DFT (PBEsol) run on strontium hafnium selenide (SrHfSe3) (P4mm, no. 99) finished: average volume per atom = 28 Å^3/atom
DFT (PBEsol) run on scandium orthoaluminate (ScAlO3) (R32, no. 155), under biaxial strain of -0.75% in the (11-20) plane finished: ε⊥ (normal to the (11-20) plane) = 0.587 %
DFT (PBEsol) run on LiSbTe2 (P-3m1) finished: a = 4.265 Å, cell length c = 6.969 Å, mass per unit volume = 5.807 g/cm^3, mean nearest-neighbour distance = 2.992 Å, minimum distance from Sb to its nearest neighbors = 3.068 Å, largest Sb–ligand distance in the first coordination shell = 3.068 Å
PET-MAD-S 1.6+D3(BJ) (machine-learned potential) run on platinous oxide (PtO) (P4_2/mmc, no. 131) finished: lowest optical-branch frequency at the BZ center (negative for an imaginary mode) = 148.8 cm^-1
PET-OMat-S (machine-learned potential) run on cubic ruthenium ditelluride finished: aggregate compressional wave velocity VP = 4.919 km/s, isotropic aggregate VS = 2.926 km/s, Debye temperature (elastic) = 342.2 K
PET-MAD-S 1.6 (machine-learned potential) run on AgS2Y (R-3m, no. 166) finished: GH = 19.98 GPa, E_VRH = 55.47 GPa, c11 = 146.8 GPa, c12 = 67.96 GPa, c13 = 58.98 GPa, c33 = 97.80 GPa
EAM (force field) run on hcp metallic silver (P6_3/mmc, no. 194) finished: GH = 36.13 GPa, E_VRH = 97.08 GPa, energy relative to fcc = 0.33 meV per atom, Poisson's ratio (Voigt–Reuss–Hill average) = 0.343, aggregate compressional wave velocity VP = 3.803 km/s, isotropic aggregate VS = 1.857 km/s [observed: Ag (Fm-3m): longitudinal speed of sound 3704 m/s (293 K), transverse speed of sound 1.59 km/s (293 K, isotropic solid); Ag (fcc, Fm-3m): shear modulus 28 GPa, Young's modulus 82.7 GPa, Poisson's ratio 0.37 (298 K)]
DFT (PBEsol) run on P2Ru2Y (I4/mmm, no. 139), +2% axial strain along [001] at fixed cross-section finished: calculated band gap Eg = 0.0 eV
DFT (PBE) run on Ti3VO8 (P-4m2), -0.8% uniaxial strain along [001] finished: magnetization M = 0.1 μB per atom
DFT (PBEsol) run on Rb2PtC2 (P-3m1) finished: electron band mass = 0.29 m_0
revTPSS run on Cr2HfW2Zr (Imm2, no. 44) (remark: doubtful: it includes the strain energy of another functional's geometry) finished: E_form = -0.1 eV per atom
PBE+D3(BJ) run on MoSe12W3 (P4, no. 75), at 2 GPa finished: calculated band gap Eg = 0.3 eV
HSE06@PBE run on B6N5P (R32), at 4 GPa finished: calculated band gap Eg = 2.5 eV
DFT (PBE) run on Co3NiTi4 (Im-3m, no. 229) finished: mass per unit volume = 6.634 g/cm^3, mean nearest-neighbour distance = 2.589 Å, a = 5.979 Å, mean distance between the titanium site and the 8 closest atoms = 2.589 Å
MACE-MPA-0 (machine-learned potential) run on spinel CdIn2O4 (Fd-3m) finished: lowest optical-branch frequency at the BZ center (negative for an imaginary mode) = 78.85 cm^-1
SevenNet-l3i5 (machine-learned potential) run on GaN2Sc (Imma, no. 74) finished: average volume per atom = 11 Å^3/atom
DFT-LDA run on SSe3SnZr (P3m1, no. 156), under biaxial strain of +1% in the (0001) plane finished: calculated Eg^dir = 0.914 eV
DFT (PBEsol) run on Hf6N8TaZr (Fmm2, no. 42), under biaxial strain of +3% in the (100) plane finished: a = 6.119 Å, b-axis length = 11.11 Å, cell length c = 11.08 Å, mass per unit volume = 12.84 g/cm^3, mean nearest-neighbour distance = 2.245 Å, minimum distance from N to its nearest neighbors = 2.226 Å
rSCAN run on Na2Cd3Te4 (P-43m) finished: E_form = -0.7 eV per atom
rVV10 run on B2N3Sc (Fmm2, no. 42) finished: calculated Eg^dir = 2.226 eV
DFT (PBE) run on Al2CoNi (Cmmm, no. 65) finished: average volume per atom = 12 Å^3/atom
DFT (PBE) run on I6LiNa2Sb (P4/m, no. 83) finished: GH = 4.30 GPa, E_VRH = 11.61 GPa, c11 = 13.63 GPa, c12 = 9.80 GPa, c13 = 9.69 GPa
DFT (PBEsol) run on Ba2O6RuSc (Fm-3m, no. 225) finished: mass per unit volume = 6.433 g/cm^3, mean nearest-neighbour distance = 2.154 Å, a = 8.110 Å, mean distance between the scandium site and the 6 closest atoms = 2.097 Å [observed: a = 8.121 Å (powder, combined neutron and synchrotron X-ray Rietveld refinement)]
TPSS run on Ge2O6Sn (C2, no. 5) finished: bulk modulus K = 25 GPa
DFT (PBEsol) run on Al2InO6Sc (R3, no. 146) finished: calculated band gap Eg = 3.7 eV
r2SCAN meta-GGA run on CoF5Na2 (C2/c, no. 15) finished: magnetization M = 0.0 μB per atom
PET-OMAD-S+D3(BJ) (machine-learned potential) run on SSeZr (P3m1, no. 156) finished: c44 = 21.91 GPa
DFT (PBEsol) run on ZrTi2 (P6/mmm), +1.5% biaxial strain in the (0001) plane, other dimensions held (remark: without LO-TO splitting) finished: highest phonon wavenumber at q = 0 (without LO–TO splitting) = 186 cm^-1
PBE+D3(BJ) run on CdO2Sn (P2_1/m, no. 11), at the lattice parameters of SnZnO2 finished: mean nearest-neighbour distance = 2.080 Å, mean distance between the cadmium site and the 4 closest atoms = 2.236 Å
DFT (PBEsol) run on AlBN2 (P-4m2, no. 115), under biaxial strain of -3.6% in the (001) plane finished: E_strain = 35.61 meV per atom, mean in-plane stress σ∥ (positive = tensile) = -20.62 GPa
DFT-LDA run on FeN (P63/mmc) finished: DOS within ~0.2 eV of EF = 0.617 states/eV per atom, average electron speed at the Fermi level = 3.457 10⁵ m/s, spin polarisation near the Fermi level = -42.39 %, maximum site-projected spin moment = 1.530 μ_B
DFT (PBEsol) run on Al2GaP3 (P3m1, no. 156) finished: lowest optical-branch frequency at the BZ center (negative for an imaginary mode) = 78.73 cm^-1, mean clamped-ion dielectric constant = 9.061, directionally averaged long-wavelength refractive index = 3.010, refractive index difference ne − no = -0.014